CdMg₃SSeTe₂ (Cm, no. 8), P = 1 GPa; HSEsol; calculated Eg^dir: 2.318 eV
chalcopyrite MgSiN₂ (I4̄2d, no. 122), uniaxial ε_[110] = +4.5%, ε⊥ = 0; PBEsol0; calculated Eg^dir: 5.532 eV; vs lab value: MgSiN2 (Pna21): smallest direct gap 6.35 eV (film, optical transmittance)
SiO₂ (I4̄2d, no. 122), +3% axial strain in the [110] direction; DFT (r2SCAN); calculated Eg^dir: 6.429 eV; vs lab value: unstrained SiO2 (P42/mnm): optical gap 8.75 eV (single crystal, 290 K, optical absorption threshold)
Sc₂MgSe₄ (I4̄2m, no. 121), in the MgAl₂Se₄ lattice; hybrid DFT (HSE06); calculated Eg^dir: 2.846 eV; vs lab value: Sc2MgSe4 (Fd-3m): optical gap 2.3 eV (a weak edge, below a stronger one near 2.8 eV, at 295 K, from a Tauc plot of absorption, on a powder)
TiClI₃ (P6₃mc, no. 186), P = 3 GPa; r²SCAN+D3(BJ); calculated Eg^dir: 1.684 eV
Cd₅S₃Se₂ (I4̄m2, no. 119), -1% axial strain in the [001] direction; DD-RSH-CAM; calculated Eg^dir: 2.190 eV
cassiterite (SnO₂), under +1.5% shear between [001] and [110]; hybrid DFT (HSE06); calculated Eg^dir: 2.794 eV; vs lab value: unstrained SnO2 (rutile, P42/mnm): band gap 3.59 eV
AgLi₄Cl₅ (R3m, no. 160), +2% axial strain in the [11̄00] direction; GW (G0W0@PBEsol); calculated Eg^dir: 4.904 eV